1. tetragonal Ir3Ga2Al in P4/mmm: LDA mean atomic volume 13 Å³/atom
2. HgTl2PbBr4 in C2/m: BEEF-vdW mean atomic volume 40 Å³/atom
3. GaNbO4 in I-4: PBEsol mean atomic volume 25 Å³/atom [experiment: GaNbO4 (C2): volume 12.59 Å³/atom (diffraction)]
4. delafossite AgAlO2 in R-3m, (10-10) in-plane biaxial strain of +2.4%: B1WC mean atomic volume 11 Å³/atom [experiment: unstrained AgAlO2 (P63/mmc): volume 11.09 Å³/atom (diffraction)]
5. tetragonal Tl2ZnSiTe4 in I-42m: r2SCANh+SOC mean atomic volume 31 Å³/atom
6. monoclinic Rb2SiF2Cl4 in C2/m: AM05 mean atomic volume 24 Å³/atom
7. orthorhombic Y2ZrScP2 in Immm, (001) in-plane biaxial strain of +0.8%: PET-OMAD-S (machine-learned potential) mean atomic volume 20 Å³/atom
8. Cr4Ga in I4/m: r2SCAN mean atomic volume 12 Å³/atom
9. rhombohedral CaSrNF in R3m: HSE06 mean atomic volume 18 Å³/atom
10. tetragonal HfPtO4 in I4_1md: HSE06 mean atomic volume 12 Å³/atom
11. rhombohedral Bi2SeS in R3m: r2SCAN mean atomic volume 26 Å³/atom
12. rhombohedral Ga5N2P3 in R3m: r2SCAN+D3(BJ) mean atomic volume 16 Å³/atom
13. orthorhombic SrCuBiS3 in Cmcm: HSE06 mean atomic volume 23 Å³/atom
14. tetragonal CdCuOS in P4/nmm, (100) in-plane biaxial strain of -0.75%: r2SCAN mean atomic volume 16 Å³/atom
15. cubic InYScAl in F-43m: LDA mean atomic volume 22 Å³/atom
16. BaAgAuS2 in Cmme: r2SCAN+SOC mean atomic volume 23 Å³/atom
17. monoclinic CoPt3 in C2/m, (001) in-plane biaxial strain of +2.4%: HSE12s mean atomic volume 15 Å³/atom [experiment: unstrained CoPt3 (Pm-3m): volume 14.06 Å³/atom (diffraction)]
18. monoclinic Cd3In3P3Se2S in Cm: SevenNet-l3i5 (machine-learned potential) mean atomic volume 28 Å³/atom
19. orthorhombic TiFeO3 in Amm2: PBEsol mean atomic volume 11 Å³/atom [experiment: TiFeO3 (R-3): volume 10.53 Å³/atom (diffraction)]
20. rhombohedral CdRuF6 in R-3: LDA mean atomic volume 12 Å³/atom
21. trigonal Mg3Pd4Al2 in P-3m1: PET-MAD-S 1.6 (machine-learned potential) mean atomic volume 15 Å³/atom
22. cubic NbCoSi in F-43m, +4.5% [111] uniaxial strain: r2SCAN mean atomic volume 15 Å³/atom
23. rhombohedral Mo2CrMn3 in R-3m, (0001) in-plane biaxial strain of +0.5%: MACE-MPA-0 (machine-learned potential) mean atomic volume 13 Å³/atom
24. monoclinic Rb4HCl2Br in P2/m, +1% [100] uniaxial strain: vdW-DF3-opt1 mean atomic volume 34 Å³/atom
25. triclinic CdGaAlSeS2Te in P1: vdW-DF3-opt2 mean atomic volume 26 Å³/atom
26. Y3Zn2Ga in P4/mmm: r2SCAN+SOC mean atomic volume 23 Å³/atom
27. V3Mn2Co in P4/mmm: r2SCAN (remark: doubtful: the cell isn't fully relaxed) mean atomic volume 13 Å³/atom
28. 2H-CuAlO2 in P6_3/mmc: PBEsol mean atomic volume 10 Å³/atom [experiment: volume 9.99 Å³/atom (diffraction)]
29. monoclinic Rb2LaBiTe3S in Pm: PET-OMAD-S (machine-learned potential) mean atomic volume 36 Å³/atom
30. Fr2CuAgO4 in Amm2, +3% uniaxial strain along [100]: r2SCAN mean atomic volume 25 Å³/atom
31. TiCoGe in P-62m, -1.2% uniaxial strain along [11-20]: r2SCAN+rVV10 mean atomic volume 13 Å³/atom
32. orthorhombic YScO3 in Imma, under 15 GPa: LDA mean atomic volume 11 Å³/atom